Calculated properties

* layered perovskite Sr2MoO4 [I4/mmm], double counting: following, kelvin: 600: r2SCAN+DMFT at 600 K DMFT magnetic-ion character of the band-edge states (lesser of the two edge values, 0 if there is no gap or a broad band defines it) 0.00 %
* SrCu3Si2 [C2/m]: DFT-r2SCAN E_f -0.28 eV/atom
* Sr4PtO6 [R-3c]: r2SCAN, at 300 K with vibrations phonon-corrected volume V at room temperature from the r2SCAN meta-GGA 15.06 Å³/atom [experiment: volume 14.81 Å³/atom (diffraction)]
* Ba15PbZr12Ti4O48 [R3m]: r2SCANh volume per atom 14.3 Å³/atom
* CaGe2B2O8(100) surface [P-1]: r2SCAN+rVV10 specific surface energy 1.02 J m⁻²
* ErBiCl6 [C2]: r2SCAN+rVV10 crystal density 4.08 g/cm3, decomposition energy (negative if stable) 18 meV per atom
* Sr3ZnV12O32 [Cm]: DFT-HSE06 E_f -2.56 eV/atom
* antiperovskite Sr3SnO [Pm-3m]: r2SCAN+rVV10 shear modulus 42 GPa, elastic modulus 98 GPa
* Y3GaO6 [Cmc2_1]: DFT-r2SCAN depth of the in-gap state of the self-trapped hole 1.88 eV, hole self-trapping energy 0.60 eV, depth of the self-trapped hole level on O 1.88 eV
* K2GeTe5 [I4/mcm]: DFT-HSE06 calculated smallest direct band-gap energy Eg,dir 0.63 eV, calculated Eg (with SOC) 0.59 eV
* Ba3MgO(100) surface [Pm-3m]: DFT-r2SCAN non-dissociative H2 adsorption energy with the r2SCAN functional -0.09 eV
* ZrNiGe2 [Cmcm]: DFT-r2SCAN crystal density 7.67 g/cm3, decomposition energy (negative if stable) 156 meV per atom, cohesive energy 5.01 eV/atom, Fermi-level density of states 0.29 per eV per atom
* Ca5Al2Bi6 [Pbam]: r2SCAN+rVV10 E_f -0.76 eV/atom
* Hf2NbPb [P4/mmm]: DFT-r2SCAN crystal density 12.78 g/cm3, decomposition energy (negative if stable) -29 meV per atom, cohesive energy 5.62 eV/atom, Fermi-level density of states 0.56 per eV per atom
* CeMgRh [P-62m]: DFT-r2SCAN (remark: the magnetic order is undecided) net magnetic moment μ 0.33 μB/atom
* TiIrZn2 [Pmmn], neutral Zn vacancy, Zn-rich: DFT-r2SCAN ΔEf 1.43 eV
* TiV2Mo(013) surface [Immm]: DFT-r2SCAN specific surface energy 2.38 J m⁻²
* Cd2SnSiP4 [I-4], B dopant on a P site: the study of a defect (r2SCAN, against HSE06's band edges) defect formation enthalpy at mid-gap EF under the growth conditions most favourable to the defect 2.81 eV
* Ba7GeTa32O88 [P312]: DFT-r2SCAN crystal density 7.99 g/cm3, decomposition energy (negative if stable) 18 meV per atom, cohesive energy 7.22 eV/atom
* CsDyZnSe3 [Cmcm]: DFT-r2SCAN volume per atom 30.5 Å³/atom [experiment: volume 29.59 Å³/atom (153 K, diffraction)]
* Cd3BeSe4 [I-42m]: HSE06+D3 net magnetic moment μ 0.00 μB/atom
* DyNi4In6 [P-6m2]: DFT-r2SCAN crystal density 8.96 g/cm3, decomposition energy (negative if stable) 106 meV per atom, Fermi-level density of states 0.53 per eV per atom
* orthorhombic holmium chromite: r2SCAN+rVV10 crystal density 8.21 g/cm3, decomposition energy (negative if stable) -71 meV per atom
* Cd15Be8RuO24 [P1], (11-1) surface: DFT-r2SCAN (remark: may be polar) specific surface energy 0.92 J m⁻²